DFT results

AM05 gives Fe₇Ga [I4/mmm] (biaxial ε_∥ = +3%, (110) plane) a density of states N(E) averaged over approximately E_F ± 0.2 eV of 0.724 states/eV per atom, a spin polarization near the Fermi level of -35.33 % and a maximum local spin moment of 2.463 μB.

r²SCAN gives BN [F-43m] an average volume per atom of 5.9 Å³/atom. Measurements on it find a volume of 5.91 Å³/atom (diffraction).

HSE06+D3(BJ) gives Ti2SnSe6 [P-3m1] an enthalpy of formation of -0.97 eV per atom.

r2SCAN+D3(BJ)-ATM gives Sr3CaBr8 [I4/mmm] an average volume per atom of 32.4 Å³/atom.

GGA-PBEsol gives MoC [Cmcm] (pressurized to 8 GPa) an average volume per atom of 10.4 Å³/atom.

PET-OMat-S (machine-learned potential) gives La₅Ag [P4/mmm] (biaxial ε_∥ = +1%, (110) plane) (remark: without LO-TO splitting) a maximum zone-center phonon frequency (no LO-TO splitting) of 92 cm⁻¹.

GGA-PBEsol predicts that TiAuIn [F4̄3m] (remark: without LO-TO splitting) has a maximum zone-center phonon frequency (no LO-TO splitting) of 201 cm⁻¹.

GGA-PBEsol gives cubic BaSi₂ (biaxial ε_∥ = +1%, (111) plane) an average volume per atom of 25.0 Å³/atom. As measured, unstrained BaSi2 (P-3m1) has a volume of 25.20 Å³/atom (diffraction).

r²SCAN gives CsIrO₂ [P3̄m1] a calculated lowest direct band-gap energy E_dir of 2.063 eV.

HSE predicts that In₂SnTe₂S₃ [P1] has an effective mass of electrons of 0.26 m₀.

rVV10 predicts that KCaSb [P4/nmm] has an enthalpy of formation of -0.83 eV per atom.

GGA-PBEsol gives ZrNbSi₂ [P2₁/m] a θ_D from elastic constants of 531.2 K.